{"compound": "tetragonal PtW", "space_group": "P4/mmm, No. 123", "method": "PBEsol", "density [g/cm³]": 20.86, "mean distance to the nearest neighbour [Å]": 2.709, "lattice constant a [Å]": 2.709, "lattice constant c [Å]": 4.111, "mean distance from the Pt site to its 14 nearest neighbours [Å]": 2.927}
{"compound": "orthorhombic nickel monogermanide", "space_group": "Pnma, No. 62", "method": "PBE", "density [g/cm³]": 7.936, "mean distance to the nearest neighbour [Å]": 2.355, "lattice constant a [Å]": 5.398, "lattice constant b [Å]": 3.484, "lattice constant c [Å]": 5.845, "mean distance from the Ni site to its 10 nearest neighbours [Å]": 2.588, "experiment": "a = 5.4, b = 3.45, c = 5.85 Å (powder, X-ray diffraction, on the paper's own axes)"}
{"compound": "cubic Hg₂CuZr", "space_group": "F4̄3m, No. 216", "system": "(001)-plane biaxial strain: +2%", "method": "r2SCAN", "density [g/cm³]": 12.23, "mean distance to the nearest neighbour [Å]": 2.907, "shortest distance from Zr to its first shell of neighbours [Å]": 2.907, "longest distance from Zr to its first shell of neighbours [Å]": 2.907, "strain normal to the (001) plane [%]": -3.200}
{"compound": "orthorhombic AlP₃N₄", "space_group": "Imm2, No. 44", "method": "PBE+D3(BJ)", "density [g/cm³]": 3.635, "mean distance to the nearest neighbour [Å]": 1.735, "lattice constant a [Å]": 3.615, "lattice constant b [Å]": 10.55, "lattice constant c [Å]": 4.212, "mean distance from the P site to its 3 nearest neighbours [Å]": 1.832}
{"compound": "trigonal Cu₄SSeTe₂", "space_group": "P3m1, No. 156", "method": "PBE", "density [g/cm³]": 5.826, "mean distance to the nearest neighbour [Å]": 2.381, "lattice constant a [Å]": 3.885, "lattice constant c [Å]": 13.53, "mean distance from the Cu site to its 4 nearest neighbours [Å]": 2.447}
{"compound": "orthorhombic NbMnO₄", "space_group": "Cmmm, No. 65", "method": "PBEsol", "remark": "not the ground state", "density [g/cm³]": 5.282, "mean distance to the nearest neighbour [Å]": 1.952, "lattice constant a [Å]": 6.476, "lattice constant b [Å]": 6.936, "lattice constant c [Å]": 2.965, "mean distance from the Mn site to its 6 nearest neighbours [Å]": 2.008, "experiment": "NbMnO4 (rutile, P42/mnm): density = 5.02 g/cm³ (293 K, pycnometry)"}
{"compound": "Se", "space_group": "Pm-3m", "method": "r2SCAN+D3(BJ)", "density [g/cm³]": 5.982, "mean distance to the nearest neighbour [Å]": 2.799, "lattice constant a [Å]": 2.799, "shortest distance from Se to another atom [Å]": 2.799, "experiment": "Se (gray, P3121): density = 4.809 g/cm³ (298 K)"}
{"compound": "Pb2GeTe3", "space_group": "P3m1", "method": "PBEsol", "density [g/cm³]": 7.799, "mean distance to the nearest neighbour [Å]": 3.071, "lattice constant a [Å]": 4.407, "lattice constant c [Å]": 22.02, "mean distance from the Te site to its 6 nearest neighbours [Å]": 3.141}
{"compound": "fcc titanium", "method": "PBEsol", "density [g/cm³]": 4.771, "mean distance to the nearest neighbour [Å]": 2.867, "lattice constant a [Å]": 4.054, "shortest distance from Ti to another atom [Å]": 2.867, "experiment": "Ti (P63/mmc): density = 4.5 g/cm³ (298 K); Ti (fcc, Fm-3m): a = 4.116 Å (film, nanostructure, nanocrystalline, ECR plasma sputtered on NaCl, X-ray and electron diffraction)"}
{"compound": "tetragonal Au₃Cl₂Br", "space_group": "I4/mmm, No. 139", "method": "PBEsol", "density [g/cm³]": 9.637, "lattice constant a [Å]": 4.057, "mean distance from the Au site to its 6 nearest neighbours [Å]": 2.775}
{"compound": "tetragonal InFeMo", "space_group": "I4mm, No. 107", "method": "PBEsol", "density [g/cm³]": 9.679, "mean distance to the nearest neighbour [Å]": 2.570, "lattice constant a [Å]": 2.954, "lattice constant c [Å]": 10.48, "mean distance from the In site to its 13 nearest neighbours [Å]": 2.917}
{"compound": "trigonal Ga₆N₃AsP₂", "space_group": "P31m, No. 157", "method": "LDA", "density [g/cm³]": 5.341, "mean distance to the nearest neighbour [Å]": 2.056, "lattice constant a [Å]": 6.052, "lattice constant c [Å]": 5.854, "mean distance from the Ga site to its first shell of neighbours [Å]": 2.048}
{"compound": "tetragonal Co₂TiZrP₂", "space_group": "P4̄m2, No. 115", "method": "r2SCAN", "density [g/cm³]": 6.184, "mean distance to the nearest neighbour [Å]": 2.391, "lattice constant a [Å]": 3.926, "lattice constant c [Å]": 5.556, "mean distance from the P site to its 4 nearest neighbours [Å]": 2.405}
{"compound": "rhombohedral vanadium trioxide", "method": "PBE", "density [g/cm³]": 5.029, "mean distance to the nearest neighbour [Å]": 1.974, "lattice constant a [Å]": 4.917, "lattice constant c [Å]": 14.18, "mean distance from the V site to its 6 nearest neighbours [Å]": 2.012, "experiment": "density = 4.87 g/cm³ (corundum, given as specific gravity), a = 4.952, c = 14.002 Å (diffraction at ambient pressure)"}
{"compound": "tetragonal AlScN₂", "space_group": "P4̄m2, No. 115", "method": "PBE", "density [g/cm³]": 3.303, "mean distance to the nearest neighbour [Å]": 1.981, "lattice constant a [Å]": 3.277, "lattice constant c [Å]": 4.678, "mean distance from the Sc site to its 4 nearest neighbours [Å]": 2.085}
{"compound": "NbSi4C5", "space_group": "R3m", "method": "PBEsol", "density [g/cm³]": 3.986, "mean distance to the nearest neighbour [Å]": 1.910, "lattice constant a [Å]": 3.118, "lattice constant c [Å]": 39.39, "mean distance from the Nb site to its 4 nearest neighbours [Å]": 2.066}